Computed values

In₂PBi (I4̄2d) | PBEsol (remark: without LO-TO splitting) | highest optical phonon frequency at Γ 299 1/cm
HfTiCoNi (Amm2) | PBEsol (remark: without LO-TO splitting) | highest optical phonon frequency at Γ 250 1/cm
InSbSSe₂ (P3m1), +4.5% shear, axes [112̄0] and [11̄00] | r²SCAN+D3(BJ) (remark: without LO-TO splitting) | highest optical phonon frequency at Γ 240 1/cm
SbSeO (I4/mmm), on the lattice of BiSeO | HSE06 (remark: without LO-TO splitting) | highest optical phonon frequency at Γ 371 1/cm
MgAg₂GeSe₄ (I4̄2m) | r2SCAN (remark: without LO-TO splitting) | highest optical phonon frequency at Γ 287 1/cm
PbGe2Si5 (Pmm2) | PBEsol (remark: without LO-TO splitting) | highest optical phonon frequency at Γ 456 1/cm
Hg₅Se₄Te (R3m) | PBEsol (remark: without LO-TO splitting) | highest optical phonon frequency at Γ 173 1/cm
K₂RbPS₄ (I4̄2m) | PET-OMat-S (machine-learned potential) (remark: without LO-TO splitting) | highest optical phonon frequency at Γ 510 1/cm
In₈SnPb (C2/m), biaxially strained by -0.8% in the (010) plane | PBEsol (remark: without LO-TO splitting) | highest optical phonon frequency at Γ 116 1/cm
Mg₃TaRh₄ (R3̄m) | PET-MAD-S 1.6 (machine-learned potential) (remark: without LO-TO splitting) | highest optical phonon frequency at Γ 311 1/cm
double perovskite strontium aluminum tantalate | SG4 (remark: without LO-TO splitting) | highest optical phonon frequency at Γ 856 1/cm
Au₇Cu (Fm3̄m) | PBEsol (remark: without LO-TO splitting) | highest optical phonon frequency at Γ 169 1/cm
Co₃Si (P6₃/mmc) | PET-MAD-S 1.6 (machine-learned potential) (remark: without LO-TO splitting) | highest optical phonon frequency at Γ 386 1/cm
Pb4Se2STe (Cm), +2% uniaxial strain along [001] | GFN1-xTB (tight binding) (remark: without LO-TO splitting) | highest optical phonon frequency at Γ 243 1/cm
LuCuSi (P6₃mc), biaxially strained by +2% in the (0001) plane | PET-OMat-S (machine-learned potential) (remark: without LO-TO splitting) | highest optical phonon frequency at Γ 302 1/cm
Mg3ZnGa2Al3 (P-62m) | PBEsol (remark: without LO-TO splitting) | highest optical phonon frequency at Γ 286 1/cm
Hf3TiIr4 (Imm2), -1.5% biaxial strain in the (100) plane | PBEsol (remark: without LO-TO splitting) | highest optical phonon frequency at Γ 236 1/cm
rock-salt yttrium nitride | HISS (remark: without LO-TO splitting) | highest optical phonon frequency at Γ 243 1/cm
Na₂LaScSeS₃ (Pm), biaxially strained by -1% in the (010) plane | PBEsol (remark: without LO-TO splitting) | highest optical phonon frequency at Γ 279 1/cm
Eu2AgMg (Amm2) | r2SCAN (remark: doubtful: it relaxed to a cell whose proportions differ from the given one's by over 8%; without LO-TO splitting) | highest optical phonon frequency at Γ 211 1/cm
HSbS₂ (C2/m), biaxially strained by +1.6% in the (010) plane | BEEF-vdW (remark: without LO-TO splitting) | highest optical phonon frequency at Γ 2593 1/cm
CuPt-ordered In₂SbAs | PET-OMat-S (machine-learned potential) (remark: without LO-TO splitting) | highest optical phonon frequency at Γ 191 1/cm
Li₃MoO₃F₃ (R3) | r²SCAN+D3(BJ)-ATM (remark: without LO-TO splitting) | highest optical phonon frequency at Γ 941 1/cm
WTiSe₃Te (P3m1), biaxially strained by -1.5% in the (0001) plane | rVV10 (remark: without LO-TO splitting) | highest optical phonon frequency at Γ 317 1/cm
SnGe2 (Imm2) | PBEsol (remark: without LO-TO splitting) | highest optical phonon frequency at Γ 262 1/cm
Zr₂Se (P6₃/mmc) | PET-MAD-S 1.6 (machine-learned potential) (remark: without LO-TO splitting) | highest optical phonon frequency at Γ 229 1/cm
TiAgBr₆ (P1̄) | PBEsol (remark: without LO-TO splitting) | highest optical phonon frequency at Γ 303 1/cm
TiSi₂Se₆ (P3̄1m) | PBEsol (remark: without LO-TO splitting) | highest optical phonon frequency at Γ 341 1/cm
Ru3Ni (P-6m2) | PET-OMat-S (machine-learned potential) (remark: without LO-TO splitting) | highest optical phonon frequency at Γ 272 1/cm
GaSc₃N₃As (P3m1) | PBEsol (remark: without LO-TO splitting) | highest optical phonon frequency at Γ 617 1/cm
In₂AlNSb₂ (I4̄m2) | LDA (remark: without LO-TO splitting) | highest optical phonon frequency at Γ 365 1/cm
ZrS₂ (zirconium disulfide) (P6₃mc), under uniaxial strain of +3% in the [112̄0] direction | r²SCAN+D3(BJ) (remark: without LO-TO splitting) | highest optical phonon frequency at Γ 344 1/cm; vs experimental value: unstrained ZrS2 (P-3m1): highest zone-centre phonon = 335 cm⁻¹ (Raman at room temperature)